Simulation summary

BaGaAs [P3m1] by PET-OMAD-S (machine-learned potential) -> V/N 27.5 Å3/atom
CH5NO2 [Pc], at 3 GPa by r2SCAN+D3(BJ) (remark: without LO-TO splitting) -> top zone-centre optical mode 3303 cm-1
RuMnScSi2 [I-4m2] by HSE06 -> V/N 15.4 Å3/atom
PbO2 [I41/amd] by r2SCAN -> V/N 16.0 Å3/atom [lab value: PbO2 (P42/mnm): volume = 13.87 Å³/atom (diffraction)]
VN2F4 [P-1] by rVV10 -> G_Hill 6.76 GPa, E_Hill 17.71 GPa, maximum atom-resolved spin moment 0.804 Bohr magnetons, νH 0.309
ZrCu2P2 [P-3m1] by HSE06 -> lowest zone-center optical phonon frequency (negative if imaginary) 111.2 cm-1
InAl5Y6O18 [Cm] by PBEsol -> heat of formation -3.22 eV atom⁻¹
AgYPbS2Se [Cmcm] by HSE06 -> V/N 24.2 Å3/atom
InMnAgSe3 [P1] by r2SCAN -> net magnetization 0.00 μ_B/atom
ZnTe by optB88-vdW -> V/N 30.4 Å3/atom [lab value: volume = 28.22 Å³/atom (diffraction)]
Ni3Si [Pm-3m] by rev-vdW-DF2 (remark: without LO-TO splitting) -> top zone-centre optical mode 326 cm-1
In4BAs2PSb2 [Cm] by r2SCAN (remark: doubtful: the gap is so narrow that the bands may be crossed or inverted) -> theoretical VBM–CBM gap 0.05 eV
HfCaO3 [Imma] by PBEsol -> V/N 12.7 Å3/atom
RbSbTe2 [R3m] by PBEsol -> orientationally averaged effective hole mass (harmonic average) 0.972 mₑ, G_Hill 14.92 GPa, E_Hill 38.08 GPa, C11 46.38 GPa, C12 18.54 GPa
anti-K2NiF4-type Ca4Sb2O by r2SCAN -> lowest zone-center optical phonon frequency (negative if imaginary) 72.28 cm-1
Ag2SiSTe2 [Cmc21] by PET-OMat-S (machine-learned potential) (remark: without LO-TO splitting) -> top zone-centre optical mode 412 cm-1
NbTaVC3 [P-3m1] by PBEsol -> lowest zone-center optical phonon frequency (negative if imaginary) 78.21 cm-1
ZrHf2Se6 [R-3] by DD-r2SCANH -> theoretical Eg (direct) 1.921 eV
KZnSb [P63/mmc] by HSE06 (remark: doubtful: two programs disagree under PBEsol) -> unit-cell edge length c 10.66 Å [lab value: a = 4.54, c = 10.5 Å]
BiRh2Mn2Sb [P-4m2] by mBEEF (remark: doubtful: it includes the strain energy of another functional's geometry) -> excess enthalpy over a mechanical mixture of F-43m MnRhSb and F-43m MnRhBi 1.967 meV/atom
In5P3SO2 [Pmm2] by HSE06 -> theoretical VBM–CBM gap 0.48 eV
BaSrPdO2Se [I4/mmm] by HSE06 -> Debye temperature derived from elastic moduli 299.0 K
luzonite-type Ga3InN4, +2% uniaxial strain along [110] by r2SCAN -> theoretical Eg (direct) 1.232 eV [lab value: Ga3InN4 (alloy, P63mc): band gap = 2.55 eV (film, 105 nm, 295 K, optical transmission)]
NaO3 [P21] by r2SCAN -> lowest zone-center optical phonon frequency (negative if imaginary) 80.79 cm-1
Ga3V [I4/mmm] by PBEsol (remark: without LO-TO splitting) -> top zone-centre optical mode 260 cm-1
CaAg2In [Fm-3m], at 6 GPa by PET-MAD-S 1.6 (machine-learned potential) -> V/N 19.7 Å3/atom
Cs2PdSe2 [Immm] by PBEsol (remark: without LO-TO splitting) -> top zone-centre optical mode 233 cm-1
CdMn2Ge [I4mm] by PBEsol -> heat of formation 0.06 eV atom⁻¹
Ag3CsSe2 [P-3m1] by PBEsol -> V/N 32.2 Å3/atom [lab value: Ag3CsSe2 (C2/m): volume = 26.02 Å³/atom (diffraction)]
TiGeO4 [I-4m2] by HSE06 -> V/N 10.9 Å3/atom
Cu2ZnGeSe3Te [Cm] by r2SCAN -> lowest zone-center optical phonon frequency (negative if imaginary) 59.70 cm-1
CaRu3SnGe [P-6m2] by mBEEF -> net magnetization 0.34 μ_B/atom